Computed values

Q: What does rev-vdW-DF2 give for Mo4S4SeTe3 in No. 156 ((0001) in-plane biaxial strain of -0.5%)?
A: The unit-cell parameter a is 3.303 angstrom, the length of lattice vector c is 26.19 angstrom, the calculated density is 6.533 g/cm³, the mean distance to the closest neighbouring atom is 2.507 angstrom, the shortest S nearest-neighbour distance is 2.419 angstrom and the distance from S to its farthest first-shell neighbor is 2.432 angstrom.

Q: What does HSE06 hybrid DFT give for a two-dimensional (2D) nanosheet of SnS2 (tin disulfide)?
A: The calculated min. direct gap is 2.688 eV.

Q: What does WC give for a two-dimensional (2D) nanosheet of Ge2SSe (isotropic in-plane strain of -2%)?
A: The calculated VBM–CBM gap is 0.71 eV.

Q: What does BLYP give for a two-dimensional (2D) nanosheet of Sn2SSe3?
A: The CBM depth below vacuum is 5.13 eV.

Q: What does PW91 give for B2 cobalt aluminide (under 6 GPa pressure)?
A: The DOS within ~0.2 eV of E_F is 0.401 states/eV per atom and the average Fermi velocity is 2.917 10⁵ m/s.

Task: estimate the DFT (PBE) result for zincblende mercury telluride.
Answer: incompressibility 34 GPa
Measurements on HgTe (F-43m) find a bulk modulus of 43.7 GPa (single crystal, 290 K, from measured single-crystal stiffnesses).

Task: estimate the vdW-DF result for BAs (boron arsenide) in No. 194 (+3% strain applied along the [11-20] axis).
Answer: strain energy 14.29 meV atom⁻¹ and uniaxial normal stress (compression negative) 7.184 GPa

Q: What does AM05 give for hcp tin in No. 194 (remark: doubtful: it includes the strain energy of another functional's geometry)?
A: The total energy with respect to the diamond structure is 8.59 meV atom⁻¹.

Q: What does DFT (PBEsol) give for Ga2AlAs3 in No. 115 ((110) in-plane biaxial strain of +3%)?
A: The calculated min. direct gap is 0.396 eV.

Task: estimate the WC result for InGaAsP in No. 8 ((010) in-plane biaxial strain of -1%).
Answer: strain energy 2.033 meV atom⁻¹ and average in-plane stress (tensile positive) -1.352 GPa

Q: What does DFT (PBE) give for HfTiNi2Si4 in No. 6?
A: The formation energy from the elements is -0.42 eV/atom.

Q: What does DFT (PBE) give for MnS2 (manganese disulfide) in No. 58 ((001) biaxial strain, ε_∥ = +4.5%, ε_⊥ = 0)?
A: The mean distance to the closest neighbouring atom is 2.311 angstrom, the shortest S nearest-neighbour distance is 2.311 angstrom and the distance from S to its farthest first-shell neighbor is 2.572 angstrom.

Task: estimate the DFT (PBE) result for CaFeSn2O6 in No. 38 (under 8 GPa pressure).
Answer: unit-cell parameter a 3.970 angstrom, b-axis lattice constant 8.006 angstrom, length of lattice vector c 7.697 angstrom, calculated density 5.829 g/cm³, mean distance to the closest neighbouring atom 2.086 angstrom and Fe-site bond length averaged over the 8 nearest neighbours 2.518 angstrom

Q: What does DFT-LDA give for rhombohedral lanthanum aluminate in No. 167 ((0001) in-plane biaxial strain of +3%)?
A: The mean atomic volume is 11.0 A^3/atom.
Experiment gives unstrained LaAlO3 (R-3c) a volume of 11.05 Å³/atom (diffraction).

Q: What does DFT (PBE) give for BeH2 (beryllium hydride) in No. 152?
A: The lowest ω_opt(Γ) (< 0 if imaginary) is 236.7 1/cm.

Q: What does MACE-MPA-0 (machine-learned potential) give for GdRh3B in No. 221 (-2.4% strain applied along the [001] axis)?
A: The mean atomic volume is 14.9 A^3/atom.
Measurements on unstrained GdRh3B (Pm-3m) find a volume of 14.64 Å³/atom (diffraction).

Q: What does r²SCAN+rVV10 give for Ti2CO2 in No. 119?
A: The mean atomic volume is 12.4 A^3/atom.

Task: estimate the DFT (PBE) result for cubic lead titanate (starting from the Pm-3m structure).
Answer: mean atomic volume 12.5 A^3/atom
In experiments on PbTiO3 (P4mm), the volume is 12.68 Å³/atom (298 K, diffraction).

Task: estimate the PET-OMAD-S (machine-learned potential) result for CdZnTe2 in No. 115.
Answer: elastic constant C44 24.31 GPa, Poisson's ratio (Voigt–Reuss–Hill average) 0.315, v_L (polycrystal) 3.393 km/s, transverse sound velocity v_t of the polycrystalline aggregate 1.765 km/s and Debye temperature derived from elastic moduli 187.1 K

Q: What does MACE-MPA-0 (machine-learned potential) give for Mn3AlC in No. 221 (-2.4% strain applied along the [110] axis)?
A: The mean atomic volume is 11.2 A^3/atom.

Q: What does PET-OMat-S (machine-learned potential) give for Hf3Zr in No. 25 ((010) biaxial strain, ε_∥ = +2.4%, ε_⊥ = 0)?
A: The lowest ω_opt(Γ) (< 0 if imaginary) is 66.79 1/cm.

Q: What does DFT (PBE) give for InGa2P3 in No. 186?
A: The incompressibility is 69 GPa.

Task: estimate the PET-OMat-S (machine-learned potential) result for BaFe2S4 in No. 182 (-2% strain applied along the [11-20] axis).
Answer: mean atomic volume 24.3 A^3/atom

Q: What does r2SCAN meta-GGA give for Zr3CN2 in Immm (+3.6% shear strain between [001] and [010])?
A: The DOS within ~0.2 eV of E_F is 0.274 states/eV per atom, the strain energy is 7.938 meV atom⁻¹ and the stress in shear is 5.689 GPa.